First-principles data

crystal  space group  system  functional  remark  atomic volume [Å³/atom]  experiment
Lu3InC  Pm-3m  +0.8% biaxial strain in the (110) plane  GGA-PBEsol  -  21.3  -
Pd6NiAg  P4/mmm  uniaxial strain ∥ [001]: -0.5%  EAM (force field)  -  14.6  -
SrCuTeO6  P-31c  +0.8% biaxial strain in the (0001) plane  r²SCAN  -  13.7  -
Na2InBiI6  R3  (0001) plane strained biaxially by +0.5%  GGA-PBEsol  -  40.6  -
WMg6  Fm-3m  -  OFR2  -  21.4  -
Hf2PdSb3  P-4m2  -  LDA  -  20.9  -
Ga7P2Bi4Sb  R3m  -  r2SCAN+SOC  -  28.1  -
AgCuCdSiSe4  I-4  -  vdW-DF3-opt1  -  23.6  -
Cu3As2O8  P-1  uniaxial strain ∥ [100]: -1.5%  HSE  not the ground state  12.2  unstrained Cu3As2O8 (P21/c): volume = 11.85 Å³/atom (diffraction)
W5Co  Cmmm  -  HSE  doubtful  15.2  -
CO2  Pbcn  -1.5% biaxial strain in the (100) plane  r2SCAN+D3(BJ)  -  14.0  unstrained CO2 (Pa-3): volume = 14.82 Å³/atom (150 K, diffraction)
MgHg2Be2Te5  R3m  at 2 GPa  GGA-PBEsol  -  28.0  -
ordered Sn0.5625Si0.4375  P3m1  (0001) plane strained biaxially by +1.5%  GFN1-xTB (tight binding)  -  28.7  -
HfZr5C6  C2/m  +0.75% biaxial strain in the (100) plane  r²SCAN  -  13.1  -
ordered NiZr0.5Ti0.5  C2/m  at a pressure of 5 GPa  r²SCAN  -  14.6  -
SnPbGe2  Pmc21  -  r²SCAN  -  30.2  -